First-principles data

At the r2SCAN level, Ti13Ga3B20 in Pmmm shows a volume of 10 Å³/atom. At the r2SCAN+rVV10 level, AlSn3Sb3 in P3m1 shows a volume of 29 Å³/atom. At the r2SCAN+rVV10 level, Cu2Se3 in P2/m shows a volume of 20 Å³/atom. At the r2SCAN+rVV10 level, AlBSF4 in P-1 shows a volume of 14 Å³/atom. At the r2SCAN0 level, Li2BeCl4 in Pmn21 shows a volume of 21 Å³/atom. At the r2SCAN level, La2AlWN5 in Ima2 shows a volume of 14 Å³/atom. According to r2SCAN, CaTiAs2 in P4/nmm has a volume of 25 Å³/atom. At the r2SCAN+rVV10 level, CoAl2Se4 in P-3m1 shows a volume of 23 Å³/atom. According to r2SCAN, ZnAl2Se4 in C2/m has a volume of 21 Å³/atom. When ZnAl2Se4 (I-4) is measured, the volume is 23.58 Å³/atom (diffraction). According to r2SCAN+rVV10, Ag2Zn3SiAs4 in Pmma has a volume of 20 Å³/atom. At the r2SCAN+rVV10 level, Sb4As2Te3 in P-3m1 shows a volume of 29 Å³/atom. According to r2SCAN, Fe2RhAl3 in C2/m has a volume of 13 Å³/atom. According to r2SCAN, Nb3Mo2C in C2/m has a volume of 15 Å³/atom. At the r2SCAN level, ZrNiCu in Cmcm (no spin) shows a volume of 15 Å³/atom. According to r2SCAN+U, Ca2Cu3Mn3Tc8O24 in Pmmm has a volume of 11 Å³/atom. According to r2SCAN, Gd2Mg2O5 in P-3m1 has a volume of 13 Å³/atom. According to r2SCAN, Zn3RuO5 in Pmma has a volume of 11 Å³/atom. According to r2SCAN+rVV10, Tl2MgSnTe4 in C2/c has a volume of 37 Å³/atom. According to r2SCAN+rVV10, Cu4AuPO4 in P-1 has a volume of 12 Å³/atom. At the r2SCAN+rVV10 level, Sc2ZrO5 in P1 (no spin) shows a volume of 12 Å³/atom. At the r2SCAN+D4 level, CuCrF8 in I4/m shows a volume of 13 Å³/atom. At the r2SCAN level, Ti4FeNi3Pb3Bi in R3m shows a volume of 18 Å³/atom. At the r2SCAN level, MgInSi in Cmcm shows a volume of 21 Å³/atom. According to r2SCAN, MnFe3N4 in P-43m has a volume of 11 Å³/atom.